First-principles data

Compound & Space group & Case & measured & Functional & Remark & Result \\
\hline
monoclinic ordered Ba$_{0.5}$Ca$_{0.5}$HfO$_3$ & Pm, #6 & - & - & HSE06@PBE & - & calculated band gap E$_g$ 5.33 eV \\
trigonal ordered BeZnS$_{1.5}$Se$_{0.5}$ & P3m1, #156 & - & - & PET-OMat-S (machine-learned potential) & - & G$_{Hill}$ 38.51 GPa; modulus of elasticity (Hill average) 98.35 GPa; elastic constant C$_{11}$ 122.2 GPa; elastic constant C$_{12}$ 47.80 GPa; elastic constant C$_{13}$ 40.57 GPa; elastic constant C$_{33}$ 162.2 GPa \\
monoclinic Y$_2$HfGeO$_7$ & Cm, #8 & uniaxially strained by +1.6% along [010] & - & DFT-PBEsol & - & energy relative to the unstrained structure 0.597 meV atom⁻¹; longitudinal stress in uniaxial tension (+) or compression (−) 0.934 GPa \\
CaPbZr2O6 & Amm2 & - & - & RPBE & - & harmonic average of the effective mass of holes over crystal directions 0.697 m₀ \\
trigonal YGaN$_2$ & P3m1, #156 & - & - & DFT-PBE & without LO-TO splitting & ω$_{max}$(Γ) 606 cm⁻¹ \\
rutile stannic oxide & P4$_2$/mnm, #136 & - & - & RPBE & - & lowest q = 0 optical phonon frequency ν$_{opt}$ (minus sign if imaginary) 114.1 cm⁻¹ \\
CuSnO2 & P4mm & +4.5% uniaxial strain along [001] & - & SCAN & - & density of electronic states g(E) within roughly 0.2 eV on either side of the Fermi level 0.347 states/eV per atom; Fermi-surface average of v$_F$ 3.879 10⁵ m/s \\
rhombohedral magnesium silicon nitride (MgSiN$_2$) & R3m, #160 & under biaxial strain of -3% in the (0001) plane & - & PET-OMat-S+D3(BJ) (machine-learned potential) & - & volume 10.2 Å³ per atom \\
trigonal ScAlTe$_3$ & P3m1, #156 & - & - & r2SCAN+D3(BJ) & - & ρ 4.803 g cm⁻³; average nearest-neighbor distance 2.748 Å; lattice parameter a 4.139 Å; lattice constant c 10.60 Å; mean distance d$_{avg}$ of the 6 nearest atoms from the Al site 2.839 Å \\
cubic AgCuAuSn & F-43m, #216 & - & - & DFT-PBEsol & - & Fermi-surface average of v$_F$ 10.99 10⁵ m/s \\
monoclinic BaCuB$_2$O$_5$ & C2, #5 & under biaxial strain of +1.5% in the (001) plane & - & DFT-PBE & - & largest Cu–ligand distance in the first coordination shell 1.973 Å; lattice strain Δd/d$_0$ of the (001) planes -1.941 % \\
orthorhombic Hf$_3$VO$_8$ & Pmm2, #25 & - & - & MACE-MPA-0 (machine-learned potential) & - & lowest q = 0 optical phonon frequency ν$_{opt}$ (minus sign if imaginary) -200.3 cm⁻¹ \\
antifluorite magnesium germanide & Fm-3m, #225 & - & - & DFT-PBEsol & - & lowest q = 0 optical phonon frequency ν$_{opt}$ (minus sign if imaginary) 217.4 cm⁻¹ \\
tetragonal ordered AgTa$_{0.5}$Nb$_{0.5}$O$_3$ & P4/mmm, #123 & - & - & DFT-r2SCAN & - & calculated minimum vertical band gap 2.161 eV \\
monoclinic Mg$_5$Zn$_2$O$_7$ & C2/m, #12 & under biaxial strain of +3% in the (100) plane & - & DFT-PBEsol & - & electron band mass 0.27 m₀ \\
trigonal titanium(IV) sulfide (TiS$_2$) & P-3m1, #164 & - & - & GFN1-xTB (tight binding) & doubtful: it relaxed to a cell whose proportions differ from the given one's by over 8%; without LO-TO splitting & ω$_{max}$(Γ) 312 cm⁻¹ \\
cubic calcium fluoride (CaF$_2$) & Fm-3m, #225 & - & volume 13.50 Å³/atom (100 K, diffraction) & AM05 & - & volume 13.5 Å³ per atom \\
AlP3N4 & Pmm2 & - & - & PBE+D3(BJ) & - & ρ 3.387 g cm⁻³; average nearest-neighbor distance 1.686 Å; lattice parameter a 2.927 Å; b lattice parameter 5.023 Å; lattice constant c 5.868 Å; mean distance d$_{avg}$ of the 3 nearest atoms from the P site 1.783 Å \\
h-BN-type magnesia & - & - & MgO (Fm-3m): band gap 7.8 eV & DFT-r2SCAN & - & calculated minimum vertical band gap 4.032 eV \\
tetragonal TiNbN$_2$ & P4/mmm, #123 & ε = +1.6% along [001], all other strain components zero & - & DFT-PBE & doubtful: the k-mesh, or the interpolation on it, may be too coarse & density of electronic states g(E) within roughly 0.2 eV on either side of the Fermi level 0.501 states/eV per atom; Fermi-surface average of v$_F$ 7.168 10⁵ m/s \\
L12 Ni$_3$Pt & Pm-3m, #221 & - & - & DFT-PBE & without LO-TO splitting & ω$_{max}$(Γ) 246 cm⁻¹ \\
rhombohedral EuZn$_3$Al$_7$ & R-3c, #167 & - & - & PBE+U & - & heat of formation -0.10 eV per atom \\
hexagonal lutetium (Lu) & P6$_3$/mmc, #194 & P = 6 GPa & - & DFT-r2SCAN & - & density of electronic states g(E) within roughly 0.2 eV on either side of the Fermi level 1.464 states/eV per atom \\
tetragonal tungsten triselenide (WSe$_3$) & P4/ncc, #130 & under biaxial strain of -1.5% in the (001) plane & - & r2SCAN+rVV10 & - & electron band mass 0.31 m₀ \\